First-principles data

As measured, Ba3SiO5 (I4/mcm) has a volume of 16.62 Å³/atom (diffraction). Within rigid-ion Morse (force field), tetragonal tribarium silicate (Ba3SiO5) (space group I4/mcm) is found to have a volume of 17.0 Å³ per atom.